| Crystal | Space group | Case | Functional | Remark | Result | observed |
|---|---|---|---|---|---|---|
| Al$_2$Ga$_2$TeSe$_3$ | P3m1 | neutral missing Se atom (site 2 of 6), 48-atom simulation cell | HSE06+D3(BJ) | - | calculated largest E$_g$ near the Fermi energy 0.738 eV; calculated ε(lowest unoccupied) − ε(highest occupied) 0.738 eV | - |
| chalcopyrite magnesium silicon arsenide | - | - | DD-r²SCANH | - | calculated largest E$_g$ near the Fermi energy 2.037 eV; calculated ε(lowest unoccupied) − ε(highest occupied) 2.037 eV | band gap 1.83 eV |
| MnBa$_2$As$_2$O$_8$ | P$\bar{1}$ | Sn on the As site, 1/4 substitution | PBEsol+U | - | calculated largest E$_g$ near the Fermi energy 1.000 eV; calculated ε(lowest unoccupied) − ε(highest occupied) 1.000 eV | - |
| VY$_3$O$_7$ | C222$_1$ | neutral missing O atom (site 1 of 5), 44-atom simulation cell | HISS | - | calculated largest E$_g$ near the Fermi energy 3.495 eV; calculated ε(lowest unoccupied) − ε(highest occupied) 3.495 eV; net spin magnetic moment per cell 2 Bohr magnetons; maximum site-projected spin moment 0.811 Bohr magnetons | - |
| calcium orthovanadate | C2/m | - | HISS | - | calculated largest E$_g$ near the Fermi energy 6.043 eV; calculated ε(lowest unoccupied) − ε(highest occupied) 6.043 eV | Ca3V2O8 (R3c): band gap 3.55 eV (powder, UV-vis diffuse reflectance) |
| Hg$_5$GaMg$_2$Te$_8$ | P1 | dopants close together | HSE | - | calculated largest E$_g$ near the Fermi energy 0.366 eV; maximum site-projected spin moment 0.000 Bohr magnetons | - |
| InK$_6$Te$_4$Cl | P6$_3$mc | S on the Te site (4-fold site), 1/16 substitution | HSE | - | calculated largest E$_g$ near the Fermi energy 2.909 eV; calculated ε(lowest unoccupied) − ε(highest occupied) 2.909 eV | - |
| monoclinic As2Se3 | P21/c | - | r²SCAN+rVV10 | - | calculated largest E$_g$ near the Fermi energy 1.503 eV; calculated ε(lowest unoccupied) − ε(highest occupied) 1.503 eV | band gap 1.8 eV |
| LaNbO4 | I41/a | Re substituting for Nb, 1 in 8 | SCAN+rVV10 | - | calculated largest E$_g$ near the Fermi energy 2.283 eV; calculated ε(lowest unoccupied) − ε(highest occupied) 1.371 eV | undoped LaNbO4 (monoclinic fergusonite, C2/c): band gap 4.35 eV (powder, UV-vis diffuse reflectance) |
| HgCd$_3$SeTe$_3$ | P1 | - | TASK | - | calculated largest E$_g$ near the Fermi energy 0.900 eV; calculated ε(lowest unoccupied) − ε(highest occupied) 0.900 eV | - |
| orthorhombic magnesium germanium nitride | Pna2$_1$ | Ga on the Ge site, 1/8 substitution | MVS | - | calculated largest E$_g$ near the Fermi energy 3.529 eV; calculated ε(lowest unoccupied) − ε(highest occupied) 0.000 eV | MgGeN2 (Pna21): band gap 4.28 eV (film, optical transmittance) |
| wadsleyite-type zinc silicate | - | Se on the O site (site 1 of 4), 1/16 substitution | r²SCAN50 | - | calculated largest E$_g$ near the Fermi energy 5.786 eV; calculated ε(lowest unoccupied) − ε(highest occupied) 5.786 eV | undoped Zn2SiO4 (willemite, R-3): band gap 5.4 eV |
| ScLuY$_2$O$_6$ | P$\bar{6}$m2 | N on the O site (next to 3 Lu), 1/18 substitution | r²SCANh | doubtful | calculated largest E$_g$ near the Fermi energy 2.418 eV | - |
| BiSc$_2$SbTe$_6$ | P1 | Ti on the Sc site (site 2 of 2), 1/6 substitution | r²SCAN+D3(BJ) | doubtful | calculated largest E$_g$ near the Fermi energy 0.482 eV; calculated ε(lowest unoccupied) − ε(highest occupied) 0.482 eV | - |
| Zn$_5$MgS$_3$Se$_3$ | Cm | P on the S site (next to 2 Mg and 2 Zn), with 11.1% phosphorus | r²SCAN50 | doubtful | calculated largest E$_g$ near the Fermi energy 3.176 eV; calculated ε(lowest unoccupied) − ε(highest occupied) 3.176 eV | - |
| Ba3Sr3As4P2 | P-62m | neutral As-on-P antisite, 36-atom cell | ωB97X | - | calculated largest E$_g$ near the Fermi energy 5.307 eV; calculated ε(lowest unoccupied) − ε(highest occupied) 5.307 eV | - |